Computed values

* orthorhombic Ir1 Mo1 O5 (space group Amm2), ε_biax = +1.5% in the (001) plane: DFT-PBE density of states within about 0.2 eV of the Fermi level 0.312 states/eV per atom, energy relative to the unstrained cell 8.861 meV/atom, mean in-plane stress, positive in tension 7.231 GPa
* tetragonal Hg1 Pb1 S1 Se1 (space group P4/mmm): DFT (LDA) density of states within about 0.2 eV of the Fermi level 0.317 states/eV per atom, mean Fermi velocity 5.759 10⁵ m/s
* tetragonal As1 Gd2 O2 (space group I4/mmm): LAK density of states within about 0.2 eV of the Fermi level 0.165 states/eV per atom, spin polarisation near the Fermi level -2.67 %, largest spin moment on one atom 6.709 μB
* tetragonal Cu4 Ga4 Ni1 Pd1 (space group P4mm): PW91 (remark: doubtful: the k-mesh, or the interpolation on it, may be too coarse) density of states within about 0.2 eV of the Fermi level 0.422 states/eV per atom
* TlCrS2 (space group R3m): PW91 density of states within about 0.2 eV of the Fermi level 0.341 states/eV per atom, mean Fermi velocity 2.470 10⁵ m/s, spin polarisation near the Fermi level 53.09 %, largest spin moment on one atom 2.872 μB
* orthorhombic Mo3 N2 Ti1 (space group Imm2), ε_biax = +2% in the (001) plane: DFT (LDA) density of states within about 0.2 eV of the Fermi level 0.443 states/eV per atom, energy relative to the unstrained cell 17.77 meV/atom, mean in-plane stress, positive in tension 11.66 GPa
* VW3 (space group Cmmm): DFT-PBEsol density of states within about 0.2 eV of the Fermi level 0.475 states/eV per atom
* orthorhombic C1 Ge2 Si2 Sn1 (space group Imm2): DFT-PBE density of states within about 0.2 eV of the Fermi level 0.230 states/eV per atom
* gold: DFT-PBEsol density of states within about 0.2 eV of the Fermi level 0.283 states/eV per atom, mean Fermi velocity 13.38 10⁵ m/s, shear modulus (Hill average) 24.62 GPa, Young's modulus (Hill average) 70.58 GPa, elastic constant C11 195.3 GPa, elastic constant C12 168.2 GPa; vs experimental value: shear modulus 27.6 GPa, Young's modulus 80 GPa (fcc, 298 K), C11 186 GPa (fcc, single crystal, 298 K), C12 163 GPa (fcc, 298 K)
* Cd3SnS2Te2 (space group P4/mmm), at 2 GPa: DFT-PBEsol density of states within about 0.2 eV of the Fermi level 0.183 states/eV per atom
* beta-FeSe (space group P4/nmm), on the lattice of FeTe: rev-vdW-DF2 density of states within about 0.2 eV of the Fermi level 0.757 states/eV per atom, mean Fermi velocity 2.412 10⁵ m/s
* orthorhombic As1 Bi1 Zn3 (space group Cmme): DFT-PBE density of states within about 0.2 eV of the Fermi level 0.251 states/eV per atom